Calculated properties

DFT-HSE06 predicts that Al3AsGaSb3 (space group Pmm2, no. 25) (+1.5% biaxial strain in the (100) plane) has a calculated minimum direct band gap of 1.114 eV, a strain energy per atom of 4.869 meV/atom and a mean in-plane stress (negative in compression) of 1.855 GPa. B3PW91 predicts that AlOPS3 (space group P1, no. 1) has a calculated minimum direct band gap of 4.638 eV. r2SCAN+SOC gives AgAuCuIn (space group P42/mmc, no. 131) a volume of 16.9 Å³ per atom. DFT (LDA) predicts that 4H hexagonal Ag (+1% biaxial strain in the (0001) plane) (remark: doubtful) has a strain energy per atom of 1.965 meV/atom. rev-vdW-DF2 predicts that 1T-HfS2 (space group P-3m1) (-0.75% uniaxial strain along [11-20]) has a calculated energy gap of 0.94 eV. Experimentally, unstrained HfS2 (P-3m1) has a band gap of 2.0 eV (indirect). HISS gives Pt3Si2 (space group Cmcm) a volume of 14.7 Å³ per atom. PET-OMAD-S (machine-learned potential) gives B4Cr (space group Immm, no. 71) (-1.6% biaxial strain in the (001) plane) (remark: without LO-TO splitting) a highest-frequency Γ mode without LO–TO splitting of 947 1/cm. DFT-PBEsol predicts that Al3AsP2 (space group P3m1, no. 156) has a stiffness matrix element C13 of 43.69 GPa, a stiffness matrix element C33 of 157.6 GPa, a stiffness matrix element C44 of 38.34 GPa, a Hill-averaged Poisson ratio of 0.274, a theoretical Vickers hardness (H_v, empirical model) of 6.582 GPa and a longitudinal sound speed in the polycrystalline material of 7.022 km/s. LAK predicts that CuAl2-type NiZr2 has a near-Fermi-level density of states (DOS, window half-width ≈ 0.2 eV) of 0.880 states/eV per atom. PET-OMat-S (machine-learned potential) predicts that AlAs has an average lattice thermal conductivity at 300 K of 72.51 W/mK and an orientation-averaged phonon thermal conductivity at 300 K for isotopically pure material of 72.51 W/mK. In experiments on AlAs (F-43m), the thermal conductivity is 84 W/(m K) (bulk, approximate value). DFT-r2SCAN predicts that GeLi2N2O2Zr (space group Pmm2, no. 25) has a direction-averaged optical dielectric constant of 5.841 and a mean long-wavelength refractive index of 2.417. Stillinger-Weber (force field) predicts that wurtzite CdTe (space group P63mc) (at 8 GPa) has a lowest zone-center optical phonon frequency (negative if imaginary) of 43.35 1/cm. PBE0 predicts that ScIn2N3 (space group P-3m1) has a calculated minimum direct band gap of 2.892 eV. DFT-PBEsol predicts that Ag2Y3 (space group Cmmm, no. 65) has a formation energy from the elements of -0.21 eV/atom. DFT-r2SCAN predicts that CrMo2W (space group F-43m, no. 216) (-2.25% biaxial strain in the (001) plane, other dimensions held) has an avg. NN distance r_NN of 2.632 Å, a shortest Mo nearest-neighbour distance of 2.632 Å and a maximum first-shell bond length around molybdenum of 2.632 Å. DFT-r2SCAN predicts that MoNi3Ru3Ti (space group P4mm, no. 99) has an intrinsic resistivity at 300 K of 24.3 μΩ-cm. TPSS gives Bi2O2Te (space group I4/mmm, no. 139) (-0.8% biaxial strain in the (001) plane) a calculated energy gap of 0.00 eV. DFT-PBEsol gives SSc2Se2 (space group Immm, no. 71) a Debye temperature derived from elastic moduli of 346.0 K and a hole effective mass m_h* harmonically averaged over directions of 0.291 m₀. rVV10 predicts that AlCo3Ti2 (space group Cmmm, no. 65) has a near-Fermi-level density of states (DOS, window half-width ≈ 0.2 eV) of 0.562 states/eV per atom, a spin polarization P close to the Fermi level of 57.87 % and a largest local magnetic moment (spin contribution) of 0.803 Bohr magnetons. r2SCAN+D3(BJ)-ATM gives CaO16W4Zn3 (space group P2, no. 3) (remark: doubtful: it includes the strain energy of another functional's geometry) a formation energy from the elements of -2.31 eV/atom. r2SCAN+rVV10 predicts that Hg5S2SeTe2 (space group C2/m, no. 12) has a volume of 24.1 Å³ per atom. DFT-HSE06 gives Pb2S3Sn (space group Immm, no. 71) a calculated energy gap of 0.38 eV. DFT-PBEsol predicts that CaIrO6Rh (space group P312, no. 149) (on the lattice of BaIrRhO6) (remark: without LO-TO splitting) has a highest-frequency Γ mode without LO–TO splitting of 618 1/cm. DFT-HSE06 predicts that GaN4Sc2Y (space group Pmmm, no. 47) has a calculated energy gap of 1.61 eV. GFN1-xTB (tight binding) predicts that zinc-blende AgBr has a volume of 31.6 Å³ per atom. Experiment gives AgBr (Fm-3m) a volume of 24.07 Å³/atom (diffraction). DFT-r2SCAN predicts that Bi3SbIn4O12 (space group Pm) has a direction-averaged optical dielectric constant of 5.613 and a mean long-wavelength refractive index of 2.369. DFT-PBEsol predicts that InSb-IV (space group Cmcm, no. 63) has a near-Fermi-level density of states (DOS, window half-width ≈ 0.4 eV) of 0.379 states/eV per atom. HSE12s predicts that Cu4MgY (space group F-43m, no. 216) (on the lattice of MgYCo4) (remark: without LO-TO splitting) has a highest-frequency Γ mode without LO–TO splitting of 206 1/cm. DFT-r2SCAN predicts that BeCaN4Si2 (space group I-4, no. 82) has a calculated minimum direct band gap of 3.870 eV. DFT-r2SCAN gives F6InSc (space group Fm-3m, no. 225) (remark: without LO-TO splitting) a highest-frequency Γ mode without LO–TO splitting of 645 1/cm. PET-OMAD-S (machine-learned potential) predicts that Al2PSb (space group P3m1, no. 156) (+2% biaxial strain in the (0001) plane) has a lowest zone-center optical phonon frequency (negative if imaginary) of 67.85 1/cm. PET-OMat-S (machine-learned potential) gives Al2As3In2N (space group P-4m2, no. 115) a lowest zone-center optical phonon frequency (negative if imaginary) of 57.39 1/cm.